EuTm2O4 in Pnma was studied in DFT (r2SCAN) (remark: 4f moments left out; the magnetic order is undecided), where its max. atomic moment equals 6.73 μB, its saturation magnetisation μ_0M_s equals 0.00 T and its energetic preference for ferromagnetism over the lowest-lying alternative ordering equals 0.0 meV per magnetic atom.

cubic barium tin oxide was studied in hybrid DFT (HSE06), where its heat of formation equals -2.3 eV atom⁻¹.

Dy$_{2}$MgTiO$_{6}$ in P2$_{1}$/c, No. 14 was studied in DFT (r2SCAN), where its bulk modulus K equals 182 GPa.

Within DFT (r2SCAN), the (01-18) surface of Ti3TaCo8 in R3m is found to have a surface energy σ of 2.6 J/m².

Ga$_{2}$SnTe in P-4m2, No. 115 (carriers: holes, per-atom: 0.1) was studied in DFT (r2SCAN), where its superconducting T$_{c}$ at 0.1 holes/atom (r2SCAN) equals 2.5 K, its superconducting T$_{c}$ from an anisotropic r2SCAN calculation at a hole concentration of 0.1 per atom equals 2.6 K, its r2SCAN electron-phonon coupling constant λ at a doping of 0.1 holes per atom equals 0.65 and its Allen–Dynes log-average phonon frequency (0.1 holes/atom, r2SCAN) equals 8.8 meV.

Within r²SCAN+rVV10, Hf$_{2}$Ge in P6$_{3}$/mmc, No. 194 is found to have a shear modulus μ of 69 GPa and a Young's modulus E of 177 GPa.

Within r²SCAN+rVV10, Th$_{4}$AlGe (001) in I422, No. 97 is found to have a surface energy σ of 1.5 J/m².

TbCoSi$_{3}$ in I4mm, No. 107 was studied in DFT (r2SCAN), where its shear modulus μ equals 79 GPa and its Young's modulus E equals 197 GPa.

MgHgZn$_{2}$Se$_{4}$ in I-4, No. 82 was studied in DFT (r2SCAN), where its net spin moment equals 0.0 Bohr magnetons per atom.

Within r²SCAN+rVV10, CaMg$_{2}$As$_{2}$ in P-3m1, No. 164 is found to have a bulk modulus K of 56 GPa.

PbSnTe$_{2}$ in R-3m, No. 166 was studied in r²SCAN+rVV10, where its heat of formation equals -0.4 eV atom⁻¹.

Within DFT (r2SCAN), Sc$_{4}$GeS$_{3}$ in I4/mmm, No. 139 is found to have a r2SCAN electron-phonon resistivity at 300 K in the lowest-resistivity direction, including any SOC correction of 21.37 μΩ cm.

Within DFT (r2SCAN), neodymium oxyselenide in P-3m1, No. 164 is found to have an optical permittivity ε$_{opt}$ of 5.20, a min. optical phonon freq. (Γ point) of 106 cm^-1 and a highest zone-centre vibrational frequency including the LO shift of 535 cm^-1.

zinc-blende gallium(III) nitride in F-43m, No. 216 was studied in hybrid DFT (HSE06), where its phonon thermal conductivity in the direction of highest conductivity at 300 K from HSE06 Boltzmann transport calculations equals 226.27 W/(m K) and its HSE06 gain in phonon thermal conductivity at 300 K on removing isotope scattering equals 43.93 %.

Within r²SCANh, argyrodite Cu$_{8}$SiS$_{6}$ is found to have a calculated direct band gap of 1.80 eV, a theoretical density of 5.21 g/cm3 and an E$_{hull}$ (compound itself excluded from the hull) of 11 meV atom⁻¹. Experimentally, it has a density of 5.05 g/cm³ (orthorhombic, directly measured density). Experimentally, Cu8SiS6 (phase matching PDF 00-039-1198, Pmn21) has a band gap of 1.84 eV (film, photoluminescence).

Ba$_{4}$Nb$_{2}$O$_{9}$ in P321, No. 150 was studied in DFT (r2SCAN), where its mean atomic volume equals 17 Å³/atom.

ordered Hf$_{0.75}$Zr$_{0.25}$N in P6$_{3}$/mmc, No. 194 was studied in DFT (r2SCAN), where its shear modulus μ equals 173 GPa and its Young's modulus E equals 429 GPa.

LiRhPb$_{4}$ in I4/mcm, No. 140 was studied in r²SCAN+rVV10, where its shear modulus μ equals 26 GPa and its Young's modulus E equals 69 GPa.

Li$_{3}$TbP$_{2}$ in P-3m1, No. 164 was studied in DFT (r2SCAN), where its mean atomic volume equals 16 Å³/atom.

Within r²SCAN, from the optical spectrum, Ti$_{2}$NbBi in P4$_{2}$/mmc, No. 131 is found to have a plasma frequency of the Drude term of 2.99 eV.

Cu$_{2}$MgIn$_{2}$S$_{5}$ in C2, No. 5 was studied in hybrid DFT (HSE06), where its calculated bandgap energy equals 1.6 eV.

ordered Mg$_{0.75}$Cd$_{0.25}$Se in P-43m, No. 215 was studied in AMSET without the carriers' screening of phonons (r²SCAN's bands fitted to HSE06's, with spin-orbit coupling), where its Seebeck coefficient calculated with AMSET at 900 K and an electron concentration of 10¹⁹ cm⁻³ equals -236 uV/K, its electron POP scattering rate at 900 K (undoped crystal) equals 191.4 per ps and its n-type power factor anisotropy at 900 K (AMSET, best-axis peak over worst-axis value at the same doping) equals 1.0.

Within hybrid DFT (HSE06), BaZn$_{2}$O$_{3}$ in Immm, No. 71 is found to have a calculated bandgap energy of 3.2 eV.

Within DFT (r2SCAN), CaHf3N4 in C2/m is found to have a net spin moment of 0.0 Bohr magnetons per atom.

Within G0W0 with spin-orbit coupling, RbIrS2 in R-3m is found to have a calculated bandgap energy of 2.2 eV.

Within DFT (r2SCAN), the (061) surface of Sc2Cu5Ga3 in Cmc21 is found to have a surface energy σ of 1.5 J/m².

Within r²SCAN+rVV10, Ba$_{2}$Mo$_{3}$O$_{10}$ in C2/m, No. 12 is found to have a shear modulus μ of 61 GPa and a Young's modulus E of 156 GPa.

Within DFT (r2SCAN), Sr$_{2}$AuSb in Fm-3m, No. 225 (remark: with spin-orbit coupling) is found to have an E$_{hull}$ (compound itself excluded from the hull) of 33 meV atom⁻¹.

PdTeBr$_{2}$ in P-1, No. 2 was studied in HSE06+D3, where its calculated bandgap energy equals 1.6 eV.

chalcopyrite BeSiAs$_{2}$ (temperature: 300, mass of: Be, mass: 69.7) was studied in Boltzmann equation in the hybrid HSE06, with Be's mass set to 69.7, where its average κ$_{L}$ at 300 K (HSE06 BTE, one element's mass modified) equals 46.24 W/(m K), its largest eigenvalue of the κ$_{l}$ tensor at 300 K (Peierls–Boltzmann equation, HSE06, mass of one species rescaled) equals 46.88 W/(m K), its smallest principal value of the HSE06 BTE lattice thermal conductivity tensor at 300 K with the mass of one element artificially altered equals 44.97 W/(m K), its lattice thermal conductivity anisotropy ratio κ$_{max}$/κ$_{min}$ at 300 K (BTE, HSE06, one element's mass changed) equals 1.04, its directionally averaged lattice thermal conductivity of the isotopically pure crystal at 300 K from the Boltzmann transport equation using HSE06, with an altered atomic mass for one element equals 46.42 W/(m K) and its mean relative phonon linewidth at 300 K (BTE, HSE06, one element's mass changed) equals 0.30 %.

YTa$_{2}$Os$_{3}$ in P4/mmm, No. 123 was studied in DFT (r2SCAN), where its heat of formation equals -0.4 eV atom⁻¹.

Fe$_{3}$Ni$_{2}$ (12-35) in R-3m, No. 166 was studied in DFT (r2SCAN), where its E$_{vac}$ − E$_{F}$ equals 4.2 eV.